Calculated properties

| Crystal | Space group | System | expt. | Theory | Remark | Volume [Å³/atom] |
|---|---|---|---|---|---|---|
| orthorhombic B2NP | #35 | external pressure of 2 GPa | - | PBE+D3(BJ) | - | 12 |
| Nb3W4Mo | Cmm2 | -2% biaxial strain in the (001) plane | - | PET-OMat-S (machine-learned potential) | - | 17 |
| rhombohedral LuTaO4 | #166 | - | LuTaO4 (P2/c): volume 11.92 Å³/atom (diffraction) | r²SCAN | - | 11 |
| tetragonal Fe2PtNi9 | #123 | - | - | PBEsol | - | 11 |
| RuNiGe2 | P4/mmm | -1.5% biaxial strain in the (001) plane | - | SevenNet-0 (machine-learned potential) | - | 14 |
| trigonal V4CN3 | #156 | uniaxial strain ε = -0.75% along [11-20] | - | MACE-MPA-0 (machine-learned potential) | doubtful: it relaxed to a cell whose proportions differ from the given one's by over 8% | 11 |
| triclinic B4N2AsP | #1 | uniaxial strain ε = +1% along [001] | - | PBEsol | - | 10 |
| CaHfCd2Sn4 | P4/mmm | - | - | PET-OMAD-S (machine-learned potential) | - | 23 |